DFT results

r²SCAN+D3(BJ) run on BiSeI (C2/m) (remark: without LO-TO splitting) finished: highest-frequency Γ mode without LO–TO splitting = 186 cm^-1 [experiment: BiSeI (Pnma): highest zone-centre phonon = 181 cm⁻¹ (film, Raman)]
HSE06 hybrid DFT run on tetragonal ScCuS2 (P-421m) finished: E_f = -1.49 eV/atom
r2SCAN meta-GGA run on Zn3Al3Sb2AsSe3 (Cm) finished: computed E_g = 1.04 eV
MACE-MPA-0 (machine-learned potential) run on hexagonal Na2AuCuTe2 (P-6m2) finished: K_0 = 35 GPa
DFT-LDA run on trigonal PbGe2SeTe2 (P3m1) finished: computed E_g = 0.54 eV
HSE06 hybrid DFT run on rhombohedral aluminium nitride (R3m), +1.6% uniaxial strain along [0001] finished: computed minimum direct energy gap = 5.517 eV [experiment: AlN (F-43m): smallest direct gap = 5.93 eV (film, spectroscopic ellipsometry)]
TPSS run on RuPt3 (Cmmm) finished: V/N = 14.9 Å³ per atom
MACE-MPA-0 (machine-learned potential) run on orthorhombic Zn2HgSTe2 (Imm2) finished: E_f = -0.40 eV/atom
HSE06 hybrid DFT run on monoclinic Cu2Ga2STe3 (C2) finished: V/N = 25.2 Å³ per atom
MACE-MPA-0 (machine-learned potential) run on orthorhombic BaCu2O3 (Cmmm) finished: Hill-averaged shear modulus G_H = 42.86 GPa, E_Hill = 109.9 GPa, ν_VRH = 0.282, longitudinal wave velocity of the polycrystalline aggregate = 5.035 km/s, aggregate shear-wave velocity V_S = 2.775 km/s, elastic-constant Debye temperature T_D = 369.0 K
r²SCAN+rVV10 run on tetragonal ZrTiNi2Ge4 (P4mm), at 10 GPa finished: V/N = 14.2 Å³ per atom
DFT (PBEsol) run on tetragonal ZrTaN (P4/nmm) finished: near-Fermi-level density of states (DOS, window half-width ≈ 0.4 eV) = 0.440 states/eV per atom
r2SCAN meta-GGA run on tetragonal Zr2InAlC (P4/mmm) finished: near-Fermi-level density of states (DOS, window half-width ≈ 0.2 eV) = 0.603 states/eV per atom, direction-averaged Drude plasma frequency = 4.753 eV, intraband plasma energy for polarisation parallel to the basal plane = 4.726 eV, c-axis unscreened plasma energy = 4.804 eV, direction-averaged ρλ = 11.62 10⁻¹⁶ Ω m², ρ_0λ within the basal plane = 12.43 10⁻¹⁶ Ω m²
DFT (PBEsol) run on trigonal NaHf2N3 (P-3m1), -0.5% biaxial strain in the (0001) plane finished: strain energy = 1.077 meV per atom, avg. in-plane stress (+ = tension) = -2.449 GPa
DFT (PBEsol) run on cubic Mg2NiCu (Fm-3m) finished: K_0 = 87 GPa
rigid-ion Morse (force field) run on rhombohedral CaSc2ZrO6 (R3), +2.4% shear strain between [11-20] and [0001] finished: strain energy = 2.022 meV per atom, σ_shear = 2.138 GPa
PET-OMat-S+D3(BJ) (machine-learned potential) run on tetragonal Ga2AlP3 (I-4m2), at 1.5 GPa finished: V/N = 19.9 Å³ per atom
DFT (PBEsol) run on monoclinic InGa3N4 (Cm) finished: longitudinal wave velocity of the polycrystalline aggregate = 6.695 km/s, aggregate shear-wave velocity V_S = 3.701 km/s, elastic-constant Debye temperature T_D = 531.1 K
HSEsol run on monoclinic diindium sulfide (C2/m) finished: near-Fermi-level density of states (DOS, window half-width ≈ 0.2 eV) = 0.176 states/eV per atom
SCAN+rVV10 run on trigonal Ti2SSe2Te (P3m1) finished: E_f = -1.23 eV/atom
Stillinger-Weber (force field) run on Zn2Hg4Se5Te (P3m1) (remark: without LO-TO splitting) finished: highest-frequency Γ mode without LO–TO splitting = 311 cm^-1
r2SCAN meta-GGA run on orthorhombic MgCd2Zn2O5 (Imm2) finished: computed minimum direct energy gap = 0.811 eV
DFT (PBEsol) run on YHfB4 (Immm) finished: V/N = 10.7 Å³ per atom
HSE06 hybrid DFT run on trigonal Ge5Si2C (P3m1) finished: lowest zone-centre optic mode frequency (negative when imaginary) = 63.31 cm^-1